Simulation summary

## monoclinic La2Si2O7 (C2/m)
r2SCAN results
ε_∞ (r2SCAN): 3.18

## monoclinic FeGe16Si6O44(PO4) (C2)
r2SCAN results
E_form: -2.1 eV/atom

## orthorhombic Zr2NbO2N3 (Cmcm)
r2SCAN results
remark: no self-trapped carrier was found
E_ST (electron): 0.00 eV

## hexagonal Ti2Ge (P63/mmc)
r2SCAN results
mean atomic volume: 16 Å³/atom

## triclinic Ba3In6Al6Si6O32F2 (P-1)
r2SCAN results
bulk modulus K: 92 GPa

## triclinic PbCu8Si3Se12(021) surface (P1)
r2SCAN results
surface formation energy: 0.3 J m⁻²

## YZrBi (I4/mmm)
r²SCAN+rVV10 results
bulk modulus K: 80 GPa

## orthorhombic Co2GaGe (Pmn21)
r2SCAN results
mean atomic volume: 13 Å³/atom

## brookite TiO2
HSE06 results
calculated band gap: 3.9 eV
measured: band gap = 3.2 eV (brookite)

## orthorhombic Na3O(OH) (Pnma), (001) face
r2SCAN results
surface formation energy: 0.5 J m⁻²

## Sr3Sn2O7 (Cmc21)
r2SCAN results
shear modulus G: 65 GPa
elastic modulus (E): 169 GPa

## Hf9Si8N16 (P31m), no spin
r2SCAN results
E_form: -1.4 eV/atom

## monoclinic NaCaAlGeO5 (P21)
r2SCAN results
calculated band gap: 3.2 eV

## tetragonal Rh2ZnTe (I4/mmm)
r2SCAN results
net magnetization: 0.0 Bohr magnetons per atom

## tetragonal Th3AsN3 (P42/mnm)
r²SCANh results
mean atomic volume: 21 Å³/atom

## triclinic V2P4S13 (P-1)
r²SCAN+rVV10 results
mean atomic volume: 23 Å³/atom
measured: volume = 23.14 Å³/atom (diffraction)

## triclinic TcSn15Ge31Si16O (P1)
HSEsol results
E_form: 0.1 eV/atom

## orthorhombic Na2Pd2Sb (Cmce)
r²SCAN+rVV10 results
net magnetization: 0.0 Bohr magnetons per atom

## cubic Laves phase NdIr2, slab: large
RPBE results
remark: −1.50 eV on another face
RPBE-calculated oxygen adsorption energy ΔE_O*: -1.05 eV

## TiNiPd2 (Cmcm)
r2SCAN results
net magnetization: 0.0 Bohr magnetons per atom

## monoclinic Nd2PdO4 (P21/c), treated as non-magnetic
r2SCAN results
remark: 4f levels left out
calculated band gap: 0.4 eV

## rhombohedral Sr4Ga6O12(O2) (R3)
r2SCAN results
self-trapping energy for holes: 1.58 eV
energy of the self-trapped hole level above the valence band maximum: 3.16 eV
depth of the self-trapped hole level on O: 3.16 eV

## monoclinic Rb2ThO3 (C2/m)
r²SCAN+rVV10 results
net magnetization: 0.0 Bohr magnetons per atom

## orthorhombic Mn3FeGe2 (Ibam)
r2SCAN results
bulk modulus K: 94 GPa